DFT results

[PBEsol+D3(BJ)] trigonal magnesium hexafluorostannate (P312): V/N = 12.3 Å³ per atom
[optB86b-vdW] trigonal Nb2HfC2N (P3m1): N(E) within ~0.2 eV of E_F = 0.317 states/eV per atom
[HSE] rhombohedral ordered Ba0.5Sr0.5F (R-3m) (remark: doubtful: it includes the strain energy of another functional's geometry): ΔH_f = -2.99 eV per atom
[rVV10] rhombohedral Pd3TeSe5 (R3) (remark: without LO-TO splitting): highest phonon wavenumber at q = 0 (without LO–TO splitting) = 200 1/cm
[HSE] trigonal SrBa2As2 (P-3m1), biaxially strained by +1.5% in the (0001) plane: calculated band gap = 0.86 eV
[M05-2X] Cu2CdSiS4 (Pmn21), +1.5% uniaxial strain along [010]: calculated E_g (direct) = 5.060 eV [experimental value: unstrained Cu2CdSiS4 (Pmn21): band gap 2.52 eV (powder, UV/Vis/NIR diffuse reflectance)]
[GGA-PBEsol] V2TiMoSi4 (Pm): V/N = 13.5 Å³ per atom
[HSE] CaSn4Se3S2 (Cm): calculated E_g (direct) = 0.675 eV
[PET-OMat-S (machine-learned potential)] rhombohedral Al4CdSb4S (R3m): ΔH_f = -0.26 eV per atom
[r²SCAN] CdBe4S2Se3 (Imm2), +1.5% uniaxial strain along [010]: calculated E_g (direct) = 2.715 eV
[SevenNet-0 (machine-learned potential)] 2H-Si0.5Ge0.5: V/N = 22.1 Å³ per atom
[HSE] monoclinic nickel metavanadate (C2/m): V/N = 12.8 Å³ per atom [experimental value: NiV2O6 (P-1): volume 10.88 Å³/atom (diffraction)]
[MACE-MPA-0 (machine-learned potential)] Zn2ZrO4 (C2/m): G_Hill = 40.88 GPa, Hill-averaged Young's modulus = 111.0 GPa, ν_H = 0.358, longitudinal sound velocity v_l (polycrystalline) = 6.080 km s⁻¹, aggregate shear-wave velocity V_S = 2.860 km s⁻¹, Θ_D (elastic) = 401.8 K
[r²SCAN] orthorhombic Zr2CaSeO8 (Cmmm), in the CaZr2TeO8 lattice (remark: without LO-TO splitting): highest phonon wavenumber at q = 0 (without LO–TO splitting) = 727 1/cm
[GW (G0W0@HSE06)] orthorhombic HfSr2S4 (Pbam), uniaxial strain ∥ [010]: +1%, transverse dimensions constant: calculated E_g (direct) = 2.986 eV
[rev-vdW-DF2] HgPb2Cl4 (C2/m): bulk elastic modulus = 9 GPa
[GGA-PBEsol] monoclinic GaZnCuSe3 (Cm) (remark: doubtful: the gap is so narrow that the bands may be crossed or inverted): calculated E_g (direct) = 0.043 eV
[GGA-PBEsol] Mg5InGa (P4/mmm): V/N = 22.3 Å³ per atom
[optB88-vdW+SOC] rhombohedral Ti2HfSe6 (R-3): N(E) within ~0.2 eV of E_F = 0.269 states/eV per atom
[r2SCAN+rVV10] orthorhombic FeLiF4 (Cmmm), under uniaxial strain of +0.8% in the [100] direction: highest spin moment of any atom = 4.116 μ_B, elastic strain energy = 0.372 meV/atom, σ_uniaxial (tensile > 0) = 1.399 GPa
[HSE] tetragonal AuSrBa2 (P4/mmm): V/N = 46.2 Å³ per atom
[PET-MAD-S 1.6 (machine-learned potential)] tetragonal SnTiZr (P4/nmm): C44 = 67.73 GPa, ν_H = 0.273
[BLYP] Mo2ZrCN2 (P3m1), on the lattice of Hf2ZrCN2: N(E) within ~0.2 eV of E_F = 0.680 states/eV per atom
[HSEsol] cubic ordered Cd0.75Zn0.25O (P-43m): calculated band gap = 1.12 eV [experimental value: Cd0.75Zn0.25O (alloy, Fm-3m): optical gap 2.8 eV]
[AM05] tetragonal HfCa2S4 (I4/mmm): V/N = 24.0 Å³ per atom
[HSE] ζ′-SnAu5, P = 5 GPa: N(E) within ~0.2 eV of E_F = 0.203 states/eV per atom
[GGA-PBEsol] rhombohedral BiCsS2 (R3m): V/N = 29.7 Å³ per atom
[HSE] tetragonal V2LuLaO8 (I-4m2), biaxially strained by +0.5% in the (001) plane: calculated E_g (direct) = 4.647 eV, elastic strain energy = 0.459 meV/atom, average in-plane stress (σ_xx + σ_yy)/2 (tensile > 0) = 1.045 GPa
[PBEsol+DMFT] orthorhombic ruthenium diboride (Pmmn): maximum dynamically screened moment of a d shell in the paramagnetic state = 0.050 μ_B, maximum equal-time d-shell moment = 1.504 μ_B, quasiparticle mass enhancement 1/Z = 1.072
[r²SCAN] rhombohedral TaCs3SeTe3 (R3m): crystallographic density D_x = 4.539 g cm⁻³, avg. NN distance r_NN = 2.899 Å, unit-cell parameter a = 13.14 Å, cell length c = 7.641 Å, average distance from the Cs site to its 5 nearest neighbors = 3.816 Å
[MACE-MPA-0 (machine-learned potential)] monoclinic WLuO4 (P2/c), biaxially strained by +1.6% in the (010) plane: V/N = 12.3 Å³ per atom
[r2SCAN+D3(BJ)-ATM+SOC] tetragonal Ga3Ru2 (I4/mmm): N(E) within ~0.2 eV of E_F = 0.336 states/eV per atom